DFT results

monoclinic yttrium indium copper oxide (Y2InCu3O6) (space group C2/m), at 8 GPa by HSE06 => calculated band-gap energy 3.4 eV
rhombohedral BiSbSn2Te5 (space group R3m) by rVV10 (remark: doubtful: so small a gap may close between the k-points) => calculated band-gap energy 0.1 eV
monoclinic strontium oxide (SrO2) (space group C2/c) by HSE06 => calculated band-gap energy 5.1 eV
HgF2 (space group Fm-3m) by HSE06 => calculated band-gap energy 2.9 eV
Al2PBi (space group I-42d) by HSE06 => calculated band-gap energy 1.5 eV
tetragonal ordered Hf0.5Ti0.5Au (space group P4mm) by HSE12 => calculated band-gap energy 0.0 eV
trigonal Pt-Ag-Cu compound Pt3Ag2Cu (space group P-3m1), [11-20] axis strained by +2%, remaining dimensions unchanged by r²SCAN => calculated band-gap energy 0.0 eV
tetragonal calcium nickel zinc silicide (CaNiZnSi2) (space group I-4m2) by HSE12s => calculated band-gap energy 0.0 eV
tetragonal Cu-Ni-Co compound CuNi2Co3 (space group P4/mmm) by HSE06 => calculated band-gap energy 0.0 eV
cubic manganese ruthenium silicide (Mn2RuSi) (space group F-43m) by PBEsol+DMFT => calculated band-gap energy 0.0 eV
trigonal AlAs2B3P2 (space group P3m1), under biaxial strain of +2% in the (0001) plane, other dimensions fixed by revTPSS => calculated band-gap energy 0.0 eV
trigonal Cl6NaRbTe (space group P312), constrained to the RbNaTeBr6 lattice by r²SCAN => calculated band-gap energy 3.4 eV
rhombohedral LuNaO6Sb2 (space group R3), constrained to the NaLuBi2O6 lattice by HSE06 => calculated band-gap energy 2.7 eV
KTlCu4Nb2S8 (space group Pm), -1% biaxial strain in the (100) plane by HSE06 => calculated band-gap energy 2.5 eV
Tl2CdZnF6 (space group P4/mmm) by WC => calculated band-gap energy 3.6 eV
orthorhombic Co-Al-Ga compound Co9Al2Ga (space group Immm) by rev-vdW-DF2 => calculated band-gap energy 0.0 eV
rhombohedral C (space group R-3m), under uniaxial strain of +1.2% in the [0001] direction by r²SCAN => calculated band-gap energy 0.0 eV [lab value: unstrained C (diamond, Fd-3m): band gap 5.5 eV (bulk)]
3R-MoSe2 (space group R3m), under uniaxial strain of -0.75% in the [11-20] direction by r2SCAN+rVV10 => calculated band-gap energy 1.0 eV [lab value: MoSe2 (3-layer polytype, R3m): optical gap 1.4 eV (nanostructure, 2 layers, 4 K, photoluminescence)]
AsSI (space group C2/m) by HSE06+D3(BJ) => calculated band-gap energy 1.7 eV
monoclinic ordered MoTe0.5Se1.5 (space group C2/m) by rVV10 => calculated band-gap energy 0.6 eV [lab value: MoTe0.5Se1.5 (alloy, P63/mmc): optical gap 1.42 eV (1 layer, photoluminescence peak)]
tetragonal Pt-Ag compound PtAg3 (space group P4/mmm) by LDA => calculated band-gap energy 0.0 eV
rhombohedral S3Se2TeTi3 (space group R3) by HSE06+D3(BJ) => calculated band-gap energy 0.0 eV
triclinic AsIn3Te4Zn (space group P1) by HSE06 => calculated band-gap energy 1.5 eV
hexagonal Sr-Mg-Cu compound SrMg3Cu2 (space group P6/mmm), constrained to the SrMg3Ag2 lattice by HSE06 => calculated band-gap energy 0.0 eV